Computed values

- zincblende CdSe (space group #216), +3% uniaxial strain along [111]: DFT (PBEsol) average volume per atom 29 A^3/atom; vs measured: unstrained CdSe (P63mc): volume = 28.05 Å³/atom (diffraction)
- V$_4$PdSi$_5$ (space group #123): DFT (r2SCAN) average volume per atom 13 A^3/atom
- Y$_3$SeS$_2$ (space group #164): hybrid DFT (HSE06) average volume per atom 22 A^3/atom
- WNiCu$_2$ (space group #99): DFT (r2SCAN) average volume per atom 12 A^3/atom
- Y$_6$Pd$_2$Li$_3$Ag (space group #107): MACE-MPA-0 (machine-learned potential) average volume per atom 24 A^3/atom
- InGaY$_4$P$_6$ (space group #8): MACE-MPA-0 (machine-learned potential) average volume per atom 26 A^3/atom
- BaSrMgMoO$_6$ (space group #216), at 20 GPa: DFT (PBEsol) average volume per atom 11 A^3/atom
- MgHg5S2Te4 (space group P3m1): vdW-DF2 average volume per atom 36 A^3/atom